When Ta2Nb2AsBi3 in C2 is calculated with DFT (LDA), the average volume per atom is 20.7 A^3/atom.

When ordered Sn0.5Si0.5O2 in #3 (biaxial ε_∥ = +2%, (001) plane) is calculated with DFT-PBE, the average volume per atom is 15.9 A^3/atom.

As measured, unstrained SnO2 (P42/mnm) has a volume of 11.91 Å³/atom (diffraction). When rutile SnO2 in P42/mnm (+1% biaxial strain in the (001) plane) is calculated with PBE+D3, the average volume per atom is 12.8 A^3/atom.

We ran TPSS on ordered Sn0.5Ge1.5Pb in #119 and found that its average volume per atom is 31.9 A^3/atom.

When HfMg2O6Zr in #123 is calculated with SevenNet-l3i5 (machine-learned potential), the average volume per atom is 13.8 A^3/atom.

We ran DFT-PBE on Au3Bi2PS6 in #164 and found that its average volume per atom is 20.4 A^3/atom.

When In3Ga2AlN6 in P3m1 is calculated with GFN1-xTB (tight binding), the average volume per atom is 14.9 A^3/atom.

When Al5InN6 in #157 is calculated with PBEsol+D3, the average volume per atom is 11.1 A^3/atom.